Calculated properties

Bi2NiTe4, two-dimensional (2D) nanosheet by GGA-PBEsol → mean NN distance 2.862 Å, thickness between the outermost atoms 10.83 Å, unit-cell edge length a 4.082 Å, mean bond length between the Ni site and its 6 nearest neighbours 2.676 Å
Co3Fe (Pm-3m) by r²SCAN → net spin moment 2.03 μB per atom
monoclinic Ge11Si (Cm) by r²SCAN → volume 22.6 A^3/atom
orthorhombic PbSeSnTe (Pmn2_1), at p = 3 GPa by TASK → directionally averaged hole effective mass (harmonic mean) 0.226 m_e
trigonal ordered Cd0.5Mg0.5S0.5Se0.5 (P3m1), under uniaxial strain of +1.5% in the [1-100] direction by GGA-PBE → unit-cell edge length a 4.250 Å, unit cell dimension c 13.65 Å, mass density 3.896 g/cm3, mean NN distance 2.537 Å, shortest Cd–neighbor distance in the first coordination shell 2.572 Å, maximum first-shell bond length around cadmium 2.675 Å
trigonal CdPbS2 (P3m1) by GGA-PBEsol → formation energy per atom -0.47 eV atom⁻¹
rhombohedral BiGaO3 (R-3c) by PBE+D3 → lowest optical-branch frequency at the BZ center (negative for an imaginary mode) -130.5 cm⁻¹
rhombohedral AlInO3 (R3c), ε_biax = +4.5% in the (0001) plane by GGA-PBE → volume 11.2 A^3/atom
cubic Ge2In2O7, at p = 1.5 GPa by GGA-PBEsol → unit-cell edge length a 9.743 Å, mass density 6.993 g/cm3, mean NN distance 1.949 Å, shortest In–neighbor distance in the first coordination shell 2.110 Å, maximum first-shell bond length around indium 2.110 Å, volumetric change -0.688 %
rhombohedral AuBr2Na (R-3m), at p = 0.5 GPa by r²SCAN → unit-cell edge length a 4.225 Å, mass density 6.361 g/cm3, mean NN distance 2.903 Å, shortest Na–neighbor distance in the first coordination shell 2.952 Å, maximum first-shell bond length around sodium 2.952 Å, volumetric change -1.452 %
CdSnO2 (P4mm) by HSE06@PBE → computed band gap 1.19 eV
rutile NbO2, at p = 3 GPa by r²SCAN → D(E) averaged from about 0.2 eV below to about 0.2 eV above E_F 0.444 states/eV per atom
cubic AgBaF3 (Pm-3m) by GGA-PBE → mass density 5.250 g/cm3, mean NN distance 2.475 Å, unit-cell edge length a 4.572 Å, mean bond length between the Ag site and its 6 nearest neighbours 2.286 Å
orthorhombic ordered Si0.5Ge0.5 (Pmm2), +3% equibiaxial strain in (001), other strain components zero by GFN1-xTB (tight binding) (remark: without LO-TO splitting) → highest phonon wavenumber at q = 0 (without LO–TO splitting) 370 cm⁻¹ [expt.: Si0.5Ge0.5 (diamond-type random alloy, Fd-3m): highest zone-centre phonon 490 cm⁻¹ (film, 300 K, Raman scattering)]
cubic ordered Na0.5Li0.5TaO3 (Fm-3m), at p = 2.5 GPa by PET-OMat-S (machine-learned potential) → compression modulus 206 GPa
CdI2-type Se2Sn by HSE06 → computed band gap 1.00 eV [expt.: band gap 1.0 eV (CdI2 type (C6), indirect)]
rhombohedral KO2Sb (R-3m) by RPBE (remark: doubtful: the gap is so narrow that the bands may be inverted) → CBM effective mass 0.36 m_e
monoclinic ordered Ga0.5Al0.5P (Cm), +1.6% equibiaxial strain in (001), other strain components zero by GGA-PBEsol → static dielectric constant κ 11.9
TiSiO4 (P2) by rigid-ion Morse (force field) → volume 15.5 A^3/atom
trigonal ordered Mg0.5Zn0.5O (P3m1), P3m1 site ordering, fraction of unlike pairs = 50% by PBEsol+D3 → volume 11.7 A^3/atom
tetragonal AuCs2F4 (I4/mmm) by GGA-PBE → D(E) averaged from about 0.2 eV below to about 0.2 eV above E_F 0.364 states/eV per atom
Ta2WZrSi4 (Pmm2) by GGA-PBE → volume 16.4 A^3/atom
ordered VS0.5Se1.5, two-dimensional (2D) nanosheet, keeping the W2SSe3 lattice by r²SCAN → net spin moment 0.33 μB per atom
HfSSe, two-dimensional (2D) nanosheet, keeping the PtSSe lattice by HSE06 → computed minimum direct band gap 2.376 eV